Within PET-OMat-S (machine-learned potential), PbSi2C3 [P63mc] (+1.5% biaxial strain in the (11-20) plane) is found to have a strain-induced change in total energy of 6.338 meV per atom and a direction-averaged in-plane stress σ_ip (positive for tension) of 5.163 GPa.
rock salt titanium nitride (+2% uniaxial deformation along [001], cell otherwise fixed) was studied in MEAM (force field), where its strain-induced change in total energy equals 7.336 meV per atom and its σ_uniaxial (tensile > 0) equals 11.90 GPa.
Within r²SCAN+D3(BJ), patrónite (vanadium tetrasulfide) is found to have a volume per atom of 20.6 Å³ per atom. In the lab, it shows a volume of 20.99 Å³/atom (diffraction).
Within Stillinger-Weber (force field), trigonal HgCd2S2Se [#156] (remark: without LO-TO splitting) is found to have a highest-frequency Γ mode without LO–TO splitting of 369 cm⁻¹.